We ran PET-OMat-S (machine-learned potential) on ordered Mg0.25Zn0.75Se [P-43m] and found that its volume is 24.4 A^3/atom.

We ran LDA on AuGaS2 [Cc] and found that its volume is 20.1 A^3/atom.

When SrZnAl2O5 [C2] is calculated with G0W0+BSE, the n at 589 nm including e–h interaction is 1.838.

When NaBa2O6I [Fm-3m] is calculated with r2SCAN, the lowest optical phonon frequency at Γ (imaginary shown as negative) is 69.03 cm^-1, the κ_l,avg (300 K) is 4.301 W/m·K and the isotopically pure lattice thermal conductivity κ_pure at 300 K, averaged over x, y and z is 4.338 W/m·K.

When RbNaTeCl6 [P312] is calculated with PET-OMat-S (machine-learned potential), the volume is 35.1 A^3/atom.

We ran PBEsol on Sr2MgSb2 [Cmc21] and found that its lowest optical phonon frequency at Γ (imaginary shown as negative) is 58.72 cm^-1.

When LuMn2Sb2 [P-3m1] is calculated with r2SCAN, the ΔH_f is -0.49 eV per atom.

We ran LC-ωPBE on MgZnSn2As4 [I-4] (+1% biaxial strain in the (100) plane) and found that its volume is 25.4 A^3/atom.

When Ba3HfZr2O9 [P-3m1] is calculated with MACE-MPA-0 (machine-learned potential) (remark: without LO-TO splitting), the top zone-centre optical mode is 744 cm^-1.

We ran r2SCAN+SOC on Zn3Cu [I4/mmm] and found that its volume is 13.1 A^3/atom.

When CaZnAl2 [R-3m] is calculated with PBEsol (remark: without LO-TO splitting), the top zone-centre optical mode is 281 cm^-1.

We ran r2SCAN on La3SbBiAs [C2/c] and found that its lowest optical phonon frequency at Γ (imaginary shown as negative) is 65.47 cm^-1.

When Al3BP4 [Amm2] is calculated with r2SCAN, the volume is 18.3 A^3/atom.

When RbKNaAs [F-43m] (on the lattice of RbKNaSb) is calculated with WC, the calculated bandgap energy is 0.15 eV.

Measurements on unstrained LaH2 (Fm-3m) find a band gap of 0 eV (metallic, no gap). When fluorite-type LaH2 [Fm-3m] (+1% biaxial strain in the (110) plane) is calculated with HISS, the calculated bandgap energy is 0.00 eV.

We ran r2SCAN+D3(BJ) on InGaSeTe [P3m1] and found that its ΔH_f is -0.50 eV per atom.

We ran HSE06+D3(BJ) on Al2NP [R3m] (-3.6% biaxial strain in the (0001) plane, other dimensions held) and found that its strain-induced change in total energy is 36.42 meV per atom and its average in-plane stress (σ_xx + σ_yy)/2 (tensile > 0) is -12.20 GPa.

We ran r2SCAN on Cu3Te2 [P4mm] (on the lattice of Ag3Te2) (remark: doubtful: a control may not isolate what it is meant to, or may not be quite as described) and found that its ρ_0λ along c is 100.4 10⁻¹⁶ Ω m².

We ran HSE12s on CoIn2Cu [P4/mmm] (remark: not the ground state; doubtful: it relaxed to a cell whose proportions differ from the given one's by over 8%) and found that its calculated bandgap energy is 0.00 eV.

Experiment gives In0.5Ga1.5O3 (alloy, monoclinic beta-Ga2O3 type (dominant), C2/m) a band gap of 4.55 eV (film). We ran HSE06 on ordered In0.5Ga1.5O3 [Cm] and found that its calculated bandgap energy is 3.72 eV.

Measurements on unstrained GaS (P63/mmc) find a volume of 21.57 Å³/atom (diffraction). When GaS [Pnnm] (+2% uniaxial strain along [100]) is calculated with r2SCAN, the volume is 23.1 A^3/atom.

When LaBrI2 [P21/m] is calculated with PBEsol, the bulk modulus is 27 GPa.

We ran r2SCAN on SnGe2Si2C [P1] and found that its DOS within ~0.4 eV of E_F is 0.049 states/eV per atom, its Γ-point frequency of the computational cell's topmost phonon branch is 778.2 cm^-1 and its ΔE_mix vs. Imm2 Ge3Si2C and Imm2 Sn3Si2C is -4.162 meV per atom.

When YIn [Pm-3m] (on the lattice of YAg) is calculated with BLYP, the DOS within ~0.2 eV of E_F is 0.488 states/eV per atom, the Fermi-surface average of v_F is 3.914 10⁵ m/s, the polarization-averaged intraband plasma energy is 3.435 eV and the direction-averaged resistivity scaling figure of merit (ρ_0λ) is 25.67 10⁻¹⁶ Ω m².